NaInO2 (space group No. 166), at the r2SCAN geometry / G0W0@r²SCAN / computed bandgap energy: 4.3 eV; vs observed: band gap = 3.9 eV (rhombohedral delafossite, powder, diffuse reflectance spectroscopy)
ZnSc2S4 thiospinel / revPBE / computed bandgap energy: 0.7 eV; vs observed: band gap = 2.07 eV (powder, diffuse reflectance)
Mn3Ta2O8 (space group No. 88), DFT+U geometry obtained with the r2SCAN functional / HSE06 hybrid DFT / computed bandgap energy: 3.9 eV
TbN (space group Fm-3m) / revTPSS (remark: 4f levels left out) / computed bandgap energy: 0.0 eV
SnF4 (space group I4/mmm) / r²SCANh / computed bandgap energy: 5.4 eV
CdP4 (space group No. 14), at the r2SCAN geometry / r²SCAN0 / computed bandgap energy: 1.8 eV; vs observed: band gap = 1.15 eV (monoclinic, polycrystal, thermal gap from electrical measurements, resistivity and Hall constant)
monoclinic NiP2 (space group No. 15), at the r2SCAN geometry / r²SCANh / computed bandgap energy: 1.1 eV; vs observed: optical gap = 0.73 eV (298 K)
yellow InCl / HSEsol / computed bandgap energy: 2.6 eV
SnNb2O6 (space group C2/c), on the r2SCAN structure / G0W0@r²SCAN / computed bandgap energy: 3.1 eV; vs observed: band gap = 2.3 eV
Tl2TeBr6 (space group P4/mnc), on the r2SCAN+rVV10 structure / DD-RSH-CAM with spin-orbit coupling / computed bandgap energy: 3.0 eV; vs observed: optical gap = 2.06 eV (optical)
Bi3FeMo2O12 (space group C2/c) / r²SCAN+U / computed bandgap energy: 2.7 eV
β-Ga2Se3, at the r2SCAN geometry / r²SCAN with spin-orbit coupling / computed bandgap energy: 1.6 eV; vs observed: band gap = 2.04 eV (β, 77 K, indirect, electroabsorption)
cerussite (PbCO3) (space group No. 62) / B3LYP / computed bandgap energy: 5.3 eV; vs observed: band gap = 4.4 eV
Bi3O4Cl (space group C2/c), on the r2SCAN structure / evGW0 / computed bandgap energy: 4.1 eV; vs observed: optical gap = 2.79 eV (powder, indirect)
PbVO3Cl (space group Pnma), on the r2SCAN+rVV10 structure / HSE06 hybrid DFT / computed bandgap energy: 3.2 eV; vs observed: band gap = 2.25 eV (powder, diffuse reflectance)
NbS2Cl2 (space group C2/m) / PBE+D3 / computed bandgap energy: 1.4 eV; vs observed: band gap = 1.89 eV (single crystal, 298 K, indirect, optical absorption)